Within v2-sregTM, VTaSiC<sub>3</sub> in P3m1 (uniaxial strain ∥ [1-100]: +1%) is found to have a computed E<sub>g</sub> of 0.00 eV.

monoclinic strontium aluminate was studied in TASK, where its computed E<sub>g</sub> equals 6.89 eV. In experiments on it, the optical gap is 6.5 eV (onset of fundamental absorption in VUV spectra).